ZnGeO3 in Pnma, Bi substituting for Ge, 1 in 8 / PBEsol (remark: doubtful: the k-mesh, or the interpolation on it, may be too coarse) / net spin magnetization integrated over the cell 0.926 μB
Mn$_3$Fe$_2$Ge$_3$ in Fmmm / PBEsol / net magnetic moment μ 0.40 Bohr magnetons per atom
MgBi$_2$Te$_4$, substitutional Zr impurity at the Bi site (ZrBi) in a sheet, 1 in 8 / r2SCAN+rVV10 / maximum site-projected spin moment 0.415 μB
BaIr$_2$Ga$_9$ in P6/mmm, neutral Ba-on-Ir antisite (BaIr), 24-atom cell / r²SCAN / largest displacement of a host atom 0.286 Å
TiWO$_3$ in C2/m, (100) face, 15.6 Å film / r²SCAN / average nearest-neighbour interatomic distance 1.979 Å / film thickness measured between the outermost atomic centers 15.47 Å / minimum nearest-neighbour distance 1.788 Å
Nb$_2$W$_3$Mo$_4$ in P-3m1, (11-20) face, 8.9 Å film / vdW-DF3-opt2 / near-Fermi-level density of states (DOS, window half-width ≈ 0.2 eV) 0.746 states/eV per atom
LiVTiSe$_4$ in Cm, (010) face, 6.9 Å film / r²SCAN / ionization energy 5.52 eV
Ni$_3$In in P6$_3$/mmc / PBEsol / n at 589 nm 2.208 / n at 193 nm 1.370 / optical constant k at λ = 193 nm 1.848
TiRu$_4$SiGe$_2$ in Pmmm / PBEsol / compression modulus 250 GPa
CoCu$_8$ in I4/mmm / r²SCAN / lattice parameter along the a axis 7.589 Å / cell parameter along the c axis 3.587 Å / density 9.119 g/cm³ / average nearest-neighbour interatomic distance 2.529 Å / minimum nearest-neighbour distance 2.529 Å
Ca2Ni3GaSi4 in P-4m2, Sr substituting for Ca, 1 in 8 / r2SCAN+SOC (remark: doubtful: it includes the strain energy of another functional's geometry) / ΔE$_{sub}$ 0.47 eV
Cu$_3$Si$_2$ in R-3m / LDA / near-Fermi-level density of states (DOS, window half-width ≈ 0.4 eV) 0.280 states/eV per atom
CaAg$_3$Ga$_3$ in P2$_1$/m, (010) face, 8.7 Å film / PBEsol / average nearest-neighbour interatomic distance 2.659 Å / film thickness measured between the outermost atomic centers 7.121 Å / minimum nearest-neighbour distance 2.551 Å
AuAg$_2$S$_2$ in I4/mmm, substitutional N impurity at the S site (NS), 1 in 10 / r²SCAN (remark: doubtful: it includes the strain energy of another functional's geometry) / ΔE$_{sub}$ 3.42 eV
AgGeSiP$_3$ in Cm, (010) face, 7.5 Å film / r²SCAN / surface formation energy 0.69 J/m²
Ba$_6$Ni$_5$O$_{15}$ in R32, substitutional Ca impurity at the Ba site (CaBa) (8-fold site), 1 in 6 / HSE06 / theoretical maximum bandgap in the neighbourhood of the Fermi energy 2.279 eV / theoretical energy separation between the highest filled and lowest empty states 2.279 eV / net spin magnetization integrated over the cell 2 μB / maximum site-projected spin moment 1.696 μB
Hf$_4$Co$_7$Ge$_6$ in Im-3m, substitutional Zr impurity at the Hf site (ZrHf), 1 in 8 / r2SCAN+SOC / ΔE$_{sub}$ -0.12 eV
TaPtAl in F-43m, (110) face, 19.1 Å film / WC / WF 4.06 eV
ordered Sc$_{0.25}$Ga$_{0.75}$N in P-43m / PBEsol / optical transition energy (median) 6.190 eV / E$_{mix}$ (ref. ScN and GaN, both F-43m) 63.83 meV per atom
CaRh$_2$B$_2$ in Fddd / r²SCAN / lattice parameter along the a axis 5.929 Å / cell length b 9.236 Å / cell parameter along the c axis 10.52 Å [expt.: a = 5.832, b = 9.24, c = 10.606 Å (diffraction, on the paper's own axes)]
antiferrodistortive SrTiO$_3$, substitutional K impurity at the Sr site (KSr), 1 in 8 / PET-OMat-S (machine-learned potential) / ΔE$_{sub}$ 3.85 eV
Hf$_2$ZrTiS$_8$ in Pm / vdW-DF2 (remark: doubtful) / electron effective mass 0.77 m₀
In6Al3GaP10 in Pm / r²SCAN / theoretical E$_{gap}$ 1.47 eV
IrCoCuSi in F-43m, neutral Co vacancy, 32-atom cell / PBEsol / average outward breathing displacement of the defect's nearest neighbours -0.057 Å / largest displacement of a host atom 0.108 Å
Sr3V2O8 in R-3m, Hf substituting for V, 1 in 4 / r2SCAN+rVV10 / ΔE$_{sub}$ 2.33 eV
Li$_2$Ba$_2$SbBi in P-6m2, substitutional Ni impurity at the Li site (NiLi) (next to 3 Bi), 1 in 8 / r2SCANh (remark: doubtful: the run may have ended in a false, metastable or unconverged electronic or spin state) / theoretical maximum bandgap in the neighbourhood of the Fermi energy 0.264 eV / theoretical energy separation between the highest filled and lowest empty states 0.000 eV / net spin magnetization integrated over the cell 1 μB / maximum site-projected spin moment 0.778 μB
ScFe$_4$P$_2$ in P4$_2$/mnm, (100) face, 10.2 Å film / PBEsol / net magnetic moment μ 0.54 Bohr magnetons per atom
CaMg$_2$S$_3$ in Immm, neutral Cu at an interstitial site (Cu$_{\mathrm{i}}$), 30-atom cell / r2SCAN+rVV10 / theoretical maximum bandgap in the neighbourhood of the Fermi energy 3.219 eV / theoretical energy separation between the highest filled and lowest empty states 0.000 eV
ScSbS$_3$ in C2/m / B3PW91 / theoretical E$_{gap}$ 1.41 eV
BiAsSe$_3$ in R3m / vdW-DF-C09 (remark: without LO-TO splitting) / highest phonon wavenumber at q = 0 (without LO–TO splitting) 214 cm^-1
CaMg$_8$Y$_3$ in P3m1, substitutional La impurity at the Y site (LaY) (next to 3 Ca, 12 Mg and 1 Y), 1 in 9 / BLYP / near-Fermi-level density of states (DOS, window half-width ≈ 0.4 eV) 0.993 states/eV per atom
WRh$_3$Al$_2$ in P4/mmm / HSE12s / theoretical E$_{gap}$ 0.00 eV